{"compound": "Y3GaN4", "space_group": "R-3m", "method": "LAK", "remark": "doubtful: it includes the strain energy of another functional's geometry", "ΔH_f [eV/atom]": -1.35}
{"compound": "monoclinic HfTiGe2O8", "space_group": "Cm", "method": "MACE-MPA-0 (machine-learned potential)", "ΔH_f [eV/atom]": -2.57}
{"compound": "Ta2Ti3Si", "space_group": "P63/mmc", "method": "PET-OMat-S (machine-learned potential)", "remark": "doubtful: it relaxed to a cell whose proportions differ from the given one's by over 8%", "ΔH_f [eV/atom]": -0.17}
{"compound": "tetragonal CuSnO2", "space_group": "P4mm", "method": "PBE+D3(BJ)", "ΔH_f [eV/atom]": -0.82}
{"compound": "orthorhombic TaWRu2", "space_group": "Pmmm", "method": "MACE-MPA-0 (machine-learned potential)", "ΔH_f [eV/atom]": -0.07}
{"compound": "orthorhombic TaWO4", "space_group": "Pmmm", "method": "DFT-PBEsol", "ΔH_f [eV/atom]": -2.30}
{"compound": "cubic Ge3TiO8", "space_group": "P-43m", "method": "DFT-PBEsol", "ΔH_f [eV/atom]": -1.67}
{"compound": "Ta3W3Al2C4", "space_group": "P-3m1", "method": "LAK", "remark": "doubtful: it includes the strain energy of another functional's geometry", "ΔH_f [eV/atom]": -0.22}
{"compound": "trigonal Ga5BN4P2", "space_group": "P3m1", "method": "DFT (r2SCAN)", "ΔH_f [eV/atom]": -0.44}
{"compound": "L12 Pt3Fe", "space_group": "Pm-3m", "method": "DFT (LDA)", "remark": "not the ground state", "ΔH_f [eV/atom]": -0.14, "experiment": "formation enthalpy = -82.6 kJ/mol, or -0.214 eV per atom (give or take 0.024)"}
{"compound": "In2CrO5", "space_group": "Cmcm", "method": "PBE+U", "ΔH_f [eV/atom]": -1.92}
{"compound": "B-niobia", "method": "DFT (r2SCAN)", "remark": "doubtful: it includes the strain energy of another functional's geometry", "ΔH_f [eV/atom]": -2.95, "experiment": "Nb2O5 (phase not stated): formation enthalpy = -1901 kJ/mol, or -2.815 eV/atom (298 K)"}
{"compound": "FeSnAs2O8", "space_group": "C2/m", "method": "PBE+U", "ΔH_f [eV/atom]": -1.77}
{"compound": "cubic NbCd3", "space_group": "Pm-3m", "method": "MACE-MPA-0 (machine-learned potential)", "ΔH_f [eV/atom]": 0.15}
{"compound": "rhombohedral LiAsNF", "space_group": "R3m", "method": "PET-MAD-S 1.6+D3(BJ) (machine-learned potential)", "ΔH_f [eV/atom]": -1.25}
{"compound": "trigonal ScGaAl2N4", "space_group": "P3m1", "method": "PET-OMat-S (machine-learned potential)", "ΔH_f [eV/atom]": -1.22}